B1 RbCl: theory against experiment

### Thermal expansion at 300 K
| source | value | notes |
|---|---|---|
| PET-OMAD-S (machine-learned potential) | 37.45 10⁻⁶/K | calculated |
| PBEsol, quasi-harmonic to first order | 38.4 10⁻⁶/K | calculated |
| PBEsol, fully quasi-harmonic | 53.4 10⁻⁶/K | calculated |
| DFT-PBEsol | 37.78 10⁻⁶/K | calculated |
| DFT (r2SCAN) | 33.55 10⁻⁶/K | calculated |
| DFT-PBE | 41.78 10⁻⁶/K | calculated |
| DFT (LDA) | 28.05 10⁻⁶/K | calculated |
| lab | 35.5 10⁻⁶/K | rocksalt, 293 K |

### Grüneisen parameter at 300 K
| source | value | notes |
|---|---|---|
| PET-OMAD-S (machine-learned potential) | 1.565 | calculated |
| DFT-PBEsol | 1.62 | calculated |
| DFT-PBE | 1.645 | calculated |
| DFT (r2SCAN) | 1.511 | calculated |
| PBEsol, quasi-harmonic to first order | 1.59 | calculated |
| DFT (LDA) | 1.482 | calculated |
| lab | 1.57 | NaCl structure, 298 K, thermodynamic |
| lab | 1.53 | 298.15 K, thermodynamic |

### Band gap
| source | value | notes |
|---|---|---|
| GW (G₀W₀@PBE) | 7.78 eV | calculated |
| r2SCANh | 6.25 eV | calculated |
| GW (G₀W₀@r2SCAN) | 8.01 eV | calculated |
| PBE0 | 6.93 eV | calculated |
| TASK | 8.46 eV | calculated |
| DFT (LDA) | 4.85 eV | calculated |
| DFT-PBE | 4.84 eV | calculated |
| rev-vdW-DF2 | 4.79 eV | calculated |
| TPSS | 5.48 eV | calculated |
| GW (G₀W₀@LDA) | 7.71 eV | calculated |
| RPBE | 4.86 eV | calculated |
| optB88-vdW | 4.88 eV | calculated |
| DFT (r2SCAN) | 5.55 eV | calculated |
| DFT-PBEsol | 4.89 eV | calculated |
| lab | 8.2 eV | NaCl type |

### Static dielectric constant
| source | value | notes |
|---|---|---|
| PBE+D3(BJ) | 5.087 | calculated |
| DFT (r2SCAN) | 4.823 | calculated |
| r2SCANh | 4.8 | calculated |
| B3LYP | 5.45 | calculated |
| RPBE | 6.802 | calculated |
| hybrid DFT (HSE06) | 5.37 | calculated |
| DFT-PBE | 5.68 | calculated |
| HSEsol | 5.1 | calculated |
| revPBE+D3 | 5.32 | calculated |
| PBE0 | 5.36 | calculated |
| r2SCAN+D3 | 4.63 | calculated |
| DFT-PBEsol | 5.309 | calculated |
| DFT (LDA) | 4.833 | calculated |
| r2SCAN0 | 4.76 | calculated |
| lab | 4.91 | 298 K, at 5 kHz |
| lab | 4.92 | NaCl type |

### Bulk modulus
| source | value | notes |
|---|---|---|
| r2SCAN+rVV10, Reuss's bound at 300 K | 16.2 GPa | calculated |
| revTPSS | 13.9 GPa | calculated |
| DFT (r2SCAN) | 16.8 GPa | calculated |
| PET-OMat, Reuss's bound at 300 K, on a structure that the potential relaxed and DFT didn't | 12.1 GPa | calculated |
| HSE06+D3 | 18.3 GPa | calculated |
| DFT-PBEsol | 16.6 GPa | calculated |
| r2SCAN+rVV10 | 18.6 GPa | calculated |
| optB88-vdW | 18.3 GPa | calculated |
| DFT-PBE | 14.22 GPa | calculated |
| hybrid DFT (HSE06) | 15.1 GPa | calculated |
| r2SCAN0 | 17 GPa | calculated |
| PBE0 | 15.1 GPa | calculated |
| DFT (LDA) | 21.9 GPa | calculated |
| B3LYP | 14.1 GPa | calculated |
| lab | 18.7 GPa | 4.2 K |

### Electron mass
| source | value | notes |
|---|---|---|
| DFT-PBEsol | 0.419 m_e | calculated |
| PBE+D3 | 0.437 m_e | calculated |
| AM05 | 0.441 m_e | calculated |
| DFT-PBE | 0.439 m_e | calculated |
| LAK | 0.429 m_e | calculated |
| PW91 | 0.426 m_e | calculated |
| r2SCAN+rVV10 | 0.43 m_e | calculated |
| RPBE | 0.471 m_e | calculated |
| PBE+D3(BJ) | 0.426 m_e | calculated |
| DFT (LDA) | 0.393 m_e | calculated |
| DFT (r2SCAN) | 0.423 m_e | calculated |
| lab | 1.038 m_e | polaron mass, cyclotron resonance |

### Formation energy
| source | value | notes |
|---|---|---|
| DFT-PBE | -1.99 eV/atom | calculated |
| HSE06+D3 | -2.239 eV/atom | calculated |
| revPBE | -1.931 eV/atom | calculated |
| vdW-DF-cx | -2.108 eV/atom | calculated |
| DFT (r2SCAN) | -2.218 eV/atom | calculated |
| PBE0 | -2.089 eV/atom | calculated |
| rVV10 | -2.14 eV/atom | calculated |
| r2SCANh | -2.236 eV/atom | calculated |
| PBE+D3(BJ) | -2.143 eV/atom | calculated |
| HSEsol | -2.089 eV/atom | calculated |
| DFT-PBEsol | -1.981 eV/atom | calculated |
| PBE+D3 | -2.151 eV/atom | calculated |
| hybrid DFT (HSE06) | -2.074 eV/atom | calculated |
| DFT (LDA) | -2.118 eV/atom | calculated |
| lab | -430.4 kJ/mol, or -2.23 eV/atom | formation enthalpy, rock-salt, 298 K |
| lab | -430.5 kJ/mol, or -2.231 eV/atom | formation enthalpy, 298 K, thermochemical table |

### Shear modulus
| source | value | notes |
|---|---|---|
| DFT-PBE | 7.67 GPa | calculated |
| vdW-DF2 | 8.58 GPa | calculated |
| revPBE | 6.52 GPa | calculated |
| PET-OMat-S (machine-learned potential) | 7.67 GPa | calculated |
| DFT (r2SCAN) | 8.35 GPa | calculated |
| DFT (LDA) | 9.77 GPa | calculated |
| hybrid DFT (HSE06) | 8.05 GPa | calculated |
| PBE0 | 8.04 GPa | calculated |
| r2SCAN0 | 8.51 GPa | calculated |
| optB88-vdW | 8.65 GPa | calculated |
| BLYP | 7.36 GPa | calculated |
| revTPSS | 7.56 GPa | calculated |
| DFT-PBEsol | 8.41 GPa | calculated |
| LAK | 9.53 GPa | calculated |
| lab | 7.73 GPa | rock salt, 300 K, Hill average from single-crystal stiffnesses, ultrasonic pulse |

### LO phonon
| source | value | notes |
|---|---|---|
| r2SCANh | 173 cm⁻¹ | calculated |
| DFT-PBE | 161 cm⁻¹ | calculated |
| revPBE | 150 cm⁻¹ | calculated |
| DFT-PBEsol | 169 cm⁻¹ | calculated |
| HSEsol | 173 cm⁻¹ | calculated |
| PBE0 | 166 cm⁻¹ | calculated |
| B3LYP | 162 cm⁻¹ | calculated |
| HSE06+D3 | 181 cm⁻¹ | calculated |
| DFT (r2SCAN) | 172 cm⁻¹ | calculated |
| r2SCAN0 | 174 cm⁻¹ | calculated |
| hybrid DFT (HSE06) | 166 cm⁻¹ | calculated |
| DFT (LDA) | 183 cm⁻¹ | calculated |
| PBE+D3 | 171 cm⁻¹ | calculated |
| revPBE+D3 | 167 cm⁻¹ | calculated |
| lab | 173 cm⁻¹ | infrared reflectivity oscillator fit |
| lab | 176 cm⁻¹ | NaCl structure, 300 K, inelastic neutron scattering |
| lab | 171 cm⁻¹ | - |
| lab | 5.284 THz, or 176.3 cm⁻¹ | - |

### Volume
| source | value | notes |
|---|---|---|
| DFT (r2SCAN) | 36.17 Å³/atom | calculated |
| SevenNet-l3i5 (machine-learned potential) | 37.38 Å³/atom | calculated |
| revTPSS | 37.38 Å³/atom | calculated |
| rVV10 | 35.12 Å³/atom | calculated |
| DFT-PBE | 37.58 Å³/atom | calculated |
| r2SCAN+rVV10, at 300 K with vibrations | 36.14 Å³/atom | calculated |
| PBE0 | 36.84 Å³/atom | calculated |
| MACE-MPA-0 (machine-learned potential) | 37.01 Å³/atom | calculated |
| r2SCAN+D3(BJ) | 35.12 Å³/atom | calculated |
| r2SCAN0 | 35.92 Å³/atom | calculated |
| revPBE | 40.72 Å³/atom | calculated |
| DFT (LDA) | 32.42 Å³/atom | calculated |
| PBE+D4 | 36.69 Å³/atom | calculated |
| DFT-PBEsol | 35.02 Å³/atom | calculated |
| lab | 35.63 Å³/atom | diffraction |
| lab | 35.60 Å³/atom | diffraction |